compound & space group & case & theory & remark & result & experiment \\
\hline
wurtzstannite copper zinc tin sulfide & - & - & SCAN+rVV10 & doubtful: it includes the strain energy of another functional's geometry & formation energy -0.58 eV per atom & Cu2ZnSnS4 (I-4): formation enthalpy -467.6 kJ/mol, or -0.6058 eV/atom \\
C10H10Br2N2Pd & C2/m & - & rVV10 & - & calculated smallest direct gap 1.884 eV & - \\
C22H12Se2 & P1 & - & rVV10 & doubtful & mean electron effective mass 2.11 electron masses & - \\
Cs3AuGe4 & Pmmn & uniaxially strained by -1.5% along [010] & r2SCAN & - & lattice constant a 7.290 Å; lattice constant b 12.96 Å; lattice constant c 6.168 Å; density 5.051 g/cm³; mean distance to the nearest neighbour 2.962 Å; shortest distance from Ge to its first shell of neighbours 2.545 Å & Cs3AuGe4 (Pmmn): a = 7.179, b = 12.993, c = 6.122 Å (on the paper's own axes) \\
Zn2Cd4Se3Te3 & Cm & - & PBEsol & - & formation energy -0.48 eV per atom & - \\
Sc8Si & I4/mmm & - & r2SCAN & - & density of states within about 0.2 eV of the Fermi level 1.629 states/eV per atom; shear modulus (Hill average) 28.38 GPa; Young's modulus (Hill average) 73.80 GPa; elastic constant C11 98.76 GPa; elastic constant C12 28.71 GPa; elastic constant C13 55.43 GPa & - \\
ordered Mg0.5Hg0.5Te & Pmn21 & uniaxially strained by +1.5% along [010] & TPSSh & - & calculated smallest direct gap 1.267 eV & - \\
PdAu5Zn4 & Cmmm & at the lattice parameters of PdAu5Cu4 & r2SCAN & - & density of states within about 0.2 eV of the Fermi level 0.274 states/eV per atom & - \\
TaW3Se8 & Pmm2 & - & rev-vdW-DF2 & - & formation energy -0.61 eV per atom & - \\
Ca4PdCuZn2 & P-6m2 & - & HSE03 & - & density of states within about 0.2 eV of the Fermi level 0.585 states/eV per atom & - \\
BaPt2P & I41/amd & +4.5% biaxial strain in the (110) plane, other dimensions held & r2SCAN+SOC & - & density of states within about 0.2 eV of the Fermi level 0.334 states/eV per atom & - \\
2H-cuprous aluminate & - & uniaxially strained by +2.4% along [11-20] & G0W0+BSE & doubtful: the reference from which the result counts may be unsound & binding energy of the lowest direct exciton 0.593 eV & - \\
Rh5Co & P-3m1 & - & rVV10 & - & formation energy 0.03 eV per atom & - \\
ZrSnS2Se2 & - & sheet, both in-plane lattice constants changed by +1% & r2SCAN+rVV10 & doubtful & ionization potential 6.52 eV & - \\
ZrTi5Ga2O2 & Amm2 & - & SCAN+rVV10 & doubtful: it includes the strain energy of another functional's geometry & formation energy -1.52 eV per atom & - \\
TiNi2Ga & P4/mmm & - & PET-OMat-S (machine-learned potential) & - & volume 13.0 Å³ per atom & TiNi2Ga (Fm-3m): volume 12.71 Å³/atom (diffraction) \\
IrIn4 & Im-3m & at the lattice parameters of CoIn4 & PBEsol & - & calculated band gap 0.00 eV & - \\
K5CuAs2 & R-3m & - & LDA & doubtful & hole mass (harmonic mean over directions) 1.218 m_e & - \\
Pb2HfNbO6 & Fm-3m & - & MS1 & - & density of states within about 0.2 eV of the Fermi level 0.437 states/eV per atom & - \\
SrCaLa2Ag2S6 & Pm & - & r2SCAN & doubtful & hole mass (harmonic mean over directions) 1.296 m_e & - \\
MnCoLi2 & P4/mmm & - & rVV10 & - & volume 12.7 Å³ per atom & - \\
C2N2S2Se & Pnma & - & r2SCAN+D3(BJ) & - & longest distance from C to its first shell of neighbours 1.163 Å & - \\
La2GaAl4Si & Amm2 & - & MS0 & - & volume 21.3 Å³ per atom & - \\
IrCo3Ni4Ge4 & P3m1 & - & PBEsol & - & density of states within about 0.4 eV of the Fermi level 0.790 states/eV per atom; spin polarisation near the Fermi level -5.47 %; largest spin moment on one atom 0.395 μB & - \\
Hf6NO & R-3 & - & r2SCAN & - & lattice constant a 5.560 Å; lattice constant c 15.46 Å; density 13.25 g/cm³; mean distance to the nearest neighbour 2.225 Å & - \\
C9H7Sb3 & P-1 & - & r2SCAN+D3(BJ) & - & density of states within about 0.4 eV of the Fermi level 0.068 states/eV per atom & - \\
SrAg3Ga2 & P6/mmm & - & HSE06 & - & formation energy -0.24 eV per atom & - \\
Ta3Cu5 & P4/mmm & - & EAM (force field) & - & lowest optical phonon at the zone centre (negative if imaginary) 55.76 cm⁻¹ & - \\
Cs2SnGeI6 & R3m & uniaxially strained by -1% along [11-20] & PBEsol & - & volume 42.8 Å³ per atom & - \\
ordered AlP0.6As0.4 & C2 & - & PBEsol & - & hole mass (harmonic mean over directions) 0.303 m_e & - \\
GeSi8C & R3m & - & PET-OMAD-S (machine-learned potential) & - & formation energy 0.18 eV per atom & - \\
Cu2CdIn2Se5 & Cm & - & PBEsol & - & bulk modulus 60 GPa & - \\